First-principles data

tetragonal Cs₂US₄ in I4/mmm
functional: DFT-HSE06
bulk modulus: 25 GPa

cubic Ti₆RuPd in Pm3̄
functional: MACE-MPA-0 (machine-learned potential)
volume: 15.7 Å³/atom

TaMo3S7Se in Cm
functional: HSE06+D3(BJ)
remark: doubtful: it includes the strain energy of another functional's geometry
formation energy: -1.06 eV/atom

trigonal Zn₃Se₂Te in P31m
functional: DFT-r2SCAN
volume: 24.6 Å³/atom

monoclinic C₆H₆N₂OTe₂ in P2₁
functional: MN12-SX
calculated smallest direct gap: 1.071 eV

MoRu in R-3m
functional: DFT-r2SCAN
formation energy: 0.15 eV/atom

Tl2CuCl2Br2 in I4/mmm, +1% biaxial strain in the (110) plane
functional: DFT-r2SCAN
strain normal to the (110) plane: -0.530 %

AgAlGeS4 in C2
functional: DFT-PBEsol
remark: doubtful: it relaxed to a cell whose proportions differ from the given one's by over 8%
electron effective mass: 0.82 m_e

hexagonal TlRbLa₂O₄ in P6̄m2
functional: GW (G0W0 from r2SCAN)
calculated band gap: 3.08 eV

monoclinic FeNi₂Se₄ in C2/m, spins up-up-down
functional: DFT-PBEsol
lattice constant a: 11.55 Å
lattice constant b: 3.569 Å
lattice constant c: 6.071 Å
density: 7.427 g/cm³
mean distance to the nearest neighbour: 2.367 Å

tetragonal LaTaO₄ (lanthanum tantalate) in P4̄m2
functional: DFT-r2SCAN
density: 8.471 g/cm³
mean distance to the nearest neighbour: 2.159 Å
lattice constant a: 3.616 Å
lattice constant c: 5.756 Å
mean distance from the La site to its 4 nearest neighbours: 2.290 Å

BeHg5Te6 in P3m1
functional: DFT-r2SCAN
volume: 33.5 Å³/atom

cubic TiIrCuIn in F4̄3m, -0.8% biaxial strain in the (111) plane
functional: vdW-DF3-opt1
density of states within about 0.2 eV of the Fermi level: 0.842 states/eV per atom
mean Fermi velocity: 2.889 10⁵ m/s

Ge4SiC5 in Cm, +1.5% uniaxial strain along [010], other dimensions held
functional: DFT-r2SCAN
energy relative to the unstrained cell: 1.879 meV/atom
uniaxial stress, positive in tension: 3.600 GPa

palmierite-type Ba₃Nb₂O₈ in R3̄m
functional: revTPSS
remark: doubtful
hole mass (harmonic mean over directions): 3.551 m_e

tetragonal Co₂AuSn in P4/mmm, +2% biaxial strain in the (100) plane, other dimensions held
functional: DFT (LDA)
density of states within about 0.2 eV of the Fermi level: 0.963 states/eV per atom
mean Fermi velocity: 1.813 10⁵ m/s
spin polarisation near the Fermi level: -64.69 %
largest spin moment on one atom: 0.617 μB
energy relative to the unstrained cell: 14.32 meV/atom
mean in-plane stress, positive in tension: 8.130 GPa

Ta3W3Mo2 in Immm, +1.2% uniaxial strain along [001]
functional: DFT-r2SCAN
calculated band gap: 0.00 eV

rhombohedral Rh₄Ga₃Ge in R3
functional: DFT-HSE06
remark: doubtful: it includes the strain energy of another functional's geometry
formation energy: -0.81 eV/atom

tetragonal Sn₃SeTe₂ in I4/mmm
functional: HSE03
calculated band gap: 0.00 eV

cubic RuPd₃ in Pm3̄m
functional: PET-OMat-S (machine-learned potential)
formation energy: 0.20 eV/atom

tetragonal Ac₂HfN₂S₂ in I4/mmm
functional: mBEEF
formation energy: -2.09 eV/atom

cubic CsNiF₃ (cesium nickel fluoride) in Pm3̄m
functional: DFT-HSE06
remark: not the ground state
largest spin moment on one atom: 1.838 μB
expt.: CsNiF3 (P63/mmc): ordered moment = 2.26 μB (for Ni, neutron diffraction)

monoclinic C₅H₈NO₃PS in P2₁/c, at 4.5 GPa
functional: TASK
hole mass (harmonic mean over directions): 3.550 m_e

orthorhombic TiAs₄ in Cmmm
functional: r2SCAN+D3(BJ)
formation energy: -0.26 eV/atom